First-principles data

Task: estimate the hybrid DFT (HSE06) result for a slab model of the (001) surface of lithium calcium arsenide LiCaAs (roughly 8 angstroms thick).
Answer: calculated minimum direct energy gap 1.206 eV

Q: What does DFT (r2SCAN) give for the (11-20) surface of Pb2SeTe (R3m) (4.3 Å film)?
A: The calculated minimum direct energy gap is 1.400 eV.
Measurements on bulk PbSe0.5Te0.5 (alloy, Fm-3m) find a band gap of 0.3 eV (300 K, optical gap).

Task: estimate the rev-vdW-DF2 result for the (100) surface plane of gallium aluminum antimonide Ga3Al2Sb5 (C2) (t_film = 9.7 Å).
Answer: calculated minimum direct energy gap 0.722 eV
Measurements on Al0.4Ga0.6Sb (alloy, F-43m) find a band gap of 1.16 eV (300 K, cast ingot, p-type 8.6e17 to 2.8e18 cm-3, optical).

Q: What does hybrid DFT (HSE06) give for the (001) surface plane of rubidium mercury bromide RbHgBr3 (C2/m) (t_film = 10.2 Å)?
A: The calculated minimum direct energy gap is 3.718 eV.